MgO2 [Pa-3], Sb substituting for Mg, 1 in 16 by HSE06 hybrid DFT -> calculated largest Eg near the Fermi energy 3.201 eV, calculated E_gap (HOMO-LUMO) 0.000 eV, total spin moment per cell 1 μ_B, largest local spin magnetic moment μ_spin 0.089 μ_B; vs expt.: MgO2 (Pa-3): optical gap 4.41 eV (nanostructure, UV-Vis absorption)
InGa2Al3Sb6 [Pm], neutral Ga-on-Al antisite (site 3 of 3), 48-atom cell, from the pure elements by DFT-LDA (remark: doubtful: it includes the strain energy of another functional's geometry) -> E_form 0.13 eV
palmierite-type V2Ba3O8, substitutional sodium on the barium site (Na_Ba) (6-fold site), 1 in 6 by r2SCAN+rVV10 -> total spin moment per cell 1 μ_B, largest local spin magnetic moment μ_spin 0.254 μ_B
Cu4YCa2Ge4 [C2/m] by WC -> density of electronic states g(E) within roughly 0.4 eV on either side of the Fermi level 0.413 states/eV per atom
CaKAs [P4/nmm], (100) surface plane, 10.1 Å film by HSE06 hybrid DFT -> ionization energy 3.54 eV
RuN2 [Pnnm], substitutional nickel on the ruthenium site (Ni_Ru), 1 in 8 by DFT (PBEsol) -> density of electronic states g(E) within roughly 0.4 eV on either side of the Fermi level 0.430 states/eV per atom
HfCaSiO5 [C2/c], substitutional boron on the silicon site (B_Si), 1 in 4 by DD-PBE0 -> calculated largest Eg near the Fermi energy 4.489 eV, calculated E_gap (HOMO-LUMO) 3.489 eV, total spin moment per cell 1 μ_B, largest local spin magnetic moment μ_spin 0.831 μ_B
InZnFe6N2 [Fm-3m], neutral carbon in an interstitial position (C_i), 40-atom cell by r2SCAN meta-GGA -> density of electronic states g(E) within roughly 0.4 eV on either side of the Fermi level 0.605 states/eV per atom, spin polarization near the Fermi level -58.68 %, total spin moment per cell 50.33 μ_B, largest local spin magnetic moment μ_spin 2.313 μ_B
Al2Ga2PAs3 [Amm2], neutral vacant arsenic site (Va_As) (site 1 of 2), 32-atom cell, from the pure elements by r2SCAN meta-GGA -> E_form 3.89 eV
Cd4Mg2SeTe5 [Pmm2] by r2SCAN meta-GGA -> lattice parameter along the a axis 4.575 Å, cell length b 4.576 Å, length of lattice vector c 19.27 Å
zircon-type ScVO4 [I41/amd] by vdW-DF3-opt2 -> calculated largest Eg near the Fermi energy 2.628 eV, calculated E_gap (HOMO-LUMO) 2.628 eV; vs expt.: optical gap 3.49 eV (77 K, lowest band of the luminescence excitation spectrum)
Ti4TaC5 [I4/m], neutral vacant titanium site (Va_Ti), 30-atom cell by r2SCAN meta-GGA -> mean outward displacement of first-shell atoms from the defect site 0.077 Å, largest host-atom relaxation distance 0.096 Å